Calculated properties

| Formula | Symmetry | Case | lab value | Theory | Remark | Volume [Å³ per atom] |
|---|---|---|---|---|---|---|
| PtCu3 | R-3m | - | - | PBEsol | - | 12.5 |
| hcp tantalum metal | - | - | Ta (P-421m): volume = 18.44 Å³/atom (295 K, diffraction) | r²SCAN | - | 18.5 |
| SnMgSeTe | P63mc | - | - | PBEsol | - | 30.6 |
| TaSbRh₆ | #123 | 2/2 superlattice | - | HSE06 | - | 14.6 |
| Co₃Ni₃Pt₂ | #47 | 1/1 superlattice | - | LDA | - | 11.4 |
| RbGaS₂ | #40 | - | RbGaS2 (C2/c): volume = 26.01 Å³/atom (293 K, diffraction) | HSE06 | - | 33.0 |
| Y2AgMg | Fm-3m | - | - | PBEsol | - | 24.6 |
| indium(I) selenide | #166 | - | - | r²SCAN | - | 27.5 |
| ordered Ba₀.₅Sr₀.₅ZnSi | #99 | - | - | r²SCAN | - | 24.5 |
| MnCr | #129 | 4/4 superlattice | - | MACE-MPA-0 (machine-learned potential) | - | 11.7 |
| Hf₃Ru₂Ir | #123 | - | - | SevenNet-0 (machine-learned potential) | - | 17.3 |
| vanadium diselenide | #164 | - | - | r²SCAN+D3(BJ) | not the ground state; doubtful | 19.7 |
| Y2Si3Ge3 | Amm2 | 1 + 1 superlattice | - | r²SCAN+SOC | - | 19.9 |
| Ca2La2Zn2Al | R3m | 4 + 4 superlattice | - | PET-OMat-S (machine-learned potential) | - | 28.9 |
| Ti2Ni2SiGe | P21/m | 2 + 2 superlattice | - | r²SCAN | - | 13.3 |
| FeRuNi₂Au₄ | #99 | 1/1 superlattice | - | PBEsol | - | 14.2 |
| ordered Hf₂In₀.₅Ga₀.₅C | #166 | 2/2 superlattice | - | PBEsol | - | 16.5 |
| L1₂-ordered Pt₃Ag | - | - | volume = 14.83 Å³/atom (diffraction) | EAM (force field) | - | 15.1 |
| InAl2GaAsPSb2 | P1 | 2 + 2 superlattice | - | PET-OMat-S (machine-learned potential) | - | 27.2 |
| ordered SrYCuSe₀.₅S₀.₅Te₂ | #38 | - | - | r²SCAN | - | 27.2 |
| CaMgLa₂Ga₈ | #115 | 2/2 superlattice | - | r²SCAN | - | 20.9 |
| PdAu | #221 | 1/1 superlattice | - | PET-OMat-S (machine-learned potential) | - | 16.6 |
| Ti₈CoIr | #11 | 2/2 superlattice | - | SG4 | - | 15.2 |
| Zr₄Ag | #139 | - | - | HSE06 | - | 22.0 |
| CoNiIr4Si4 | P-3m1 | 2 + 2 superlattice | - | OFR2 | - | 13.3 |
| bismuth selenoiodide | #186 | - | BiSeI (Pnma): volume = 32.34 Å³/atom (293 K, diffraction) | r²SCAN+D3(BJ) | - | 34.8 |
| HgGeSe | #59 | - | - | PET-OMAD-S+D3(BJ) (machine-learned potential) | - | 22.6 |
| ordered Hf₀.₅Ti₀.₅Nb₂ | #38 | 1/1 superlattice | - | HISS | - | 18.5 |
| Y₄GePTe₂ | #65 | - | - | PET-MAD-S 1.6 (machine-learned potential) | - | 26.8 |
| Sc4ZrTiO2 | P-6m2 | 1 + 1 superlattice | - | PBEsol | - | 16.1 |
| ZrNbGa | #129 | - | - | PBEsol | - | 18.4 |
| Ba2Mg2BiSbH2 | P4mm | 1 + 1 superlattice | - | PBEsol | - | 24.8 |